Cd1 H2 O2 (space group P3m1)
functional: SevenNet-0+D3(BJ) (machine-learned potential)
volume: 10.8 Å³/atom
experiment: Cd1 H2 O2 (Cm): volume = 9.85 Å³/atom (diffraction)

B1 C1 Nd1 (space group I4mm)
functional: r²SCAN
density of states within about 0.2 eV of the Fermi level: 0.298 states/eV per atom
mean Fermi velocity: 2.376 10⁵ m/s
spin polarisation near the Fermi level: -29.23 %
largest spin moment on one atom: 2.988 μB

Ga1 Mg1 N4 Sc1 Sn1 (space group Pm), biaxial ε∥ = +1.2%, (100) plane
functional: r²SCAN
mean electronic relative permittivity: 5.820

Au1 Cu2 Sn1 (space group P6̄m2)
functional: GGA-PBEsol
volume: 17.3 Å³/atom